- CuAg2Al3S6 (C2): DFT-PBEsol formation energy -0.76 eV/atom
- RbNaGe2H6 (Pm): PET-OMat-S (machine-learned potential) (remark: doubtful: it relaxed to a cell whose proportions differ from the given one's by over 8%) VRH shear modulus G 4.77 GPa, Young's modulus (Voigt–Reuss–Hill average) 12.08 GPa, ν_VRH 0.267, polycrystalline longitudinal sound velocity 2.563 km/s, v_t (polycrystal) 1.446 km/s, Debye temperature from elastic constants 179.7 K
- Ge5C (P21): HISS (remark: doubtful: it relaxed to a cell whose proportions differ from the given one's by over 8%) mean atomic volume 16.8 A^3/atom
- Hf2GaC (P63/mmc): DFT-PBEsol resistivity ρ at 300 K 17.4 micro-ohm cm
- PdPt5Sn2 (I4/mmm): optB88-vdW computed band-gap energy 0.00 eV
- Cd3GeN (Pm-3m): hybrid DFT (HSE06) formation energy 0.59 eV/atom
- Hf2Sn3S10 (P-3m1), under +1.8% shear between [11-20] and [0001]: rVV10 (remark: without LO-TO splitting) highest Γ-point phonon frequency 337 cm-1
- Zr3Ga (Pmmn): DFT-PBEsol bulk modulus B 106 GPa
- LaSF (P63/mmc): B1WC computed band-gap energy 2.92 eV; vs observed: LaSF (P4/nmm): band gap = 2.8 eV (optical absorption edge)
- SrNi2Al9 (P6/mmm): rMS-RPBEl electronic density of states near the Fermi level (within about 0.4 eV) 0.351 states/eV per atom
- Ca2Zn3Se3TeS (Cm): DFT (r2SCAN) mean atomic volume 25.6 A^3/atom
- Cs2NaAuO (P4/mmm): SevenNet-l3i5+D3(BJ) (machine-learned potential) elastic stiffness constant C44 10.32 GPa, ν_VRH 0.258, polycrystalline longitudinal sound velocity 2.516 km/s, v_t (polycrystal) 1.437 km/s, Debye temperature from elastic constants 150.5 K